Calculated properties

SnTlScBr6 (P312), uniaxially strained by +0.75% along [1-100] | GGA-PBEsol | calculated band gap 2.40 eV
Al4Ir5Ge (P4/mmm), uniaxially strained by -2% along [110] | MACE-MPA-0 (machine-learned potential) | volume 13.9 Å³ per atom
magnesium cyanamide (P63/mmc) | HSE | calculated smallest direct gap 5.389 eV
ZnNiTe (P4/nmm) | GGA-PBEsol | density of states within about 0.2 eV of the Fermi level 0.271 states/eV per atom | Drude plasma energy (mean over directions) 2.308 eV | Drude plasma energy (in the basal plane) 2.316 eV | Drude plasma energy (along c) 2.291 eV | resistivity times mean free path, ρλ (mean over directions) 40.21 10⁻¹⁶ Ω m² | resistivity times mean free path, ρλ (in the basal plane) 40.91 10⁻¹⁶ Ω m²
Au3Pt2Sr (P6/mmm) | r2SCAN+SOC | calculated band gap 0.00 eV
TiYPO (P4/nmm) | DFT-LDA | density of states within about 0.2 eV of the Fermi level 0.446 states/eV per atom
gallium(III) arsenide (P42/mnm) | DFT-LDA | volume 23.5 Å³ per atom [lab value: GaAs (F-43m): volume 22.59 Å³/atom (diffraction)]
ZnCd2PbSe4 (Pm), -2.4% (001) biaxial strain | SevenNet-0 (machine-learned potential) | energy relative to the unstrained cell 5.812 meV/atom | mean in-plane stress, positive in tension -1.309 GPa
NiPtW2 (Pmm2) | optB88-vdW | energy of formation -0.08 eV per atom
BiTiSe2 (P-6m2) | rSCAN | volume 24.7 Å³ per atom
Zr2Ta (P6/mmm) | HSE | elastic constant C13 58.48 GPa | elastic constant C33 305.0 GPa | elastic constant C44 42.69 GPa | Poisson's ratio (Hill average) 0.341 | longitudinal speed of sound in a polycrystal 4.432 km/s | transverse speed of sound in a polycrystal 2.178 km/s
MoHf2N3 (Immm) | r²SCAN (remark: without LO-TO splitting) | top optical phonon 561 cm⁻¹
V2YLaO8 (I-4m2) | DFT-LDA | mean electron mass 1.07 electron masses
Sn2LiNaBr6 (R3) | HISS+SOC | volume 33.1 Å³ per atom
In2B2AsP3 (P3m1) | DFT-LDA | volume 17.2 Å³ per atom
GaLi2BSe4 (I-4) | r²SCAN (remark: without LO-TO splitting) | top optical phonon 558 cm⁻¹
Zr3Sc (P4/mmm) | r²SCAN | energy of formation 0.05 eV per atom
InAlY2O6 (Cm) | MACE-MPA-0 (machine-learned potential) | energy of formation -3.06 eV per atom
YNiGe (P4/nmm) | WC | calculated band gap 0.00 eV
tantalum tetrafluoride (Fmmm) | rVV10 (remark: doubtful: it relaxed to a cell whose proportions differ from the given one's by over 8%) | calculated band gap 0.00 eV
V3C4 (Immm) | MS-PBEl | density of states within about 0.2 eV of the Fermi level 0.551 states/eV per atom
GaY (Cmcm) | GGA-PBEsol | transverse speed of sound in a polycrystal 2.832 km/s | elastic Debye temperature 328.1 K
Zn2Cd3S4Se (R3m) | PBE0+SOC | volume 23.8 Å³ per atom
SrZnO2 (Pnma), at 8 GPa | HSE | lowest optical phonon at the zone centre (negative if imaginary) 37.29 cm⁻¹